NbSi₂C₃ (P3m1, trigonal), at 9 GPa by r²SCAN -> length of lattice vector a 3.112 angstrom, lattice parameter c 15.93 angstrom, density 4.604 g/cm3, average nearest-neighbour interatomic distance 1.914 angstrom, minimum distance from C to its nearest neighbors 1.861 angstrom, longest C–neighbour distance in the first coordination sphere 2.049 angstrom
C5H5FIN (P21/m) by HSE06+D3 -> length of lattice vector a 6.795 angstrom, lattice constant b 6.327 angstrom, lattice parameter c 8.718 angstrom, density 2.061 g/cm3, average nearest-neighbour interatomic distance 1.210 angstrom, β (conventional cell) 104.6 °
Pb2MgSn2S5 (R-3m) by r²SCAN -> length of lattice vector a 4.066 angstrom, lattice parameter c 50.44 angstrom, density 5.769 g/cm3, average nearest-neighbour interatomic distance 2.856 angstrom
Cd₂Al₂SiGeO₈F₂ (C2, monoclinic), -1.6% uniaxial strain along [010] by HSE06 -> length of lattice vector a 6.479 angstrom, lattice constant b 8.461 angstrom, lattice parameter c 7.081 angstrom, density 5.181 g/cm3, average nearest-neighbour interatomic distance 1.804 angstrom, minimum distance from Al to its nearest neighbors 1.839 angstrom
LaBi2O4Cl (P4/mmm), +1% biaxial strain in the (001) plane by r²SCAN -> length of lattice vector a 3.995 angstrom, lattice parameter c 9.078 angstrom, density 7.521 g/cm3, average nearest-neighbour interatomic distance 2.439 angstrom, minimum distance from Cl to its nearest neighbors 3.447 angstrom, longest Cl–neighbour distance in the first coordination sphere 3.995 angstrom; vs observed: unstrained LaBi2O4Cl (P4/mmm): a = 3.955, c = 9.127 Å (X-ray and neutron powder diffraction)
Lu₂SnO (P4/nmm, tetragonal), +1.5% uniaxial strain along [110] by r²SCAN -> length of lattice vector a 4.426 angstrom, lattice parameter c 8.525 angstrom, density 9.639 g/cm3, average nearest-neighbour interatomic distance 2.470 angstrom, minimum distance from O to its nearest neighbors 2.235 angstrom, longest O–neighbour distance in the first coordination sphere 2.293 angstrom
InAl₂As₃ (Imm2, orthorhombic), +1% uniaxial strain along [001] by PBEsol -> length of lattice vector a 4.094 angstrom, lattice constant b 12.28 angstrom, lattice parameter c 5.870 angstrom, density 4.430 g/cm3, average nearest-neighbour interatomic distance 2.484 angstrom, minimum distance from As to its nearest neighbors 2.456 angstrom
Hf₂Ni₄ZnGa (P-3m1, trigonal), -1.6% uniaxial strain along [1-100] by r²SCAN -> length of lattice vector a 3.996 angstrom, lattice parameter c 7.983 angstrom, density 10.81 g/cm3, average nearest-neighbour interatomic distance 2.463 angstrom, minimum distance from Ga to its nearest neighbors 2.403 angstrom, longest Ga–neighbour distance in the first coordination sphere 2.430 angstrom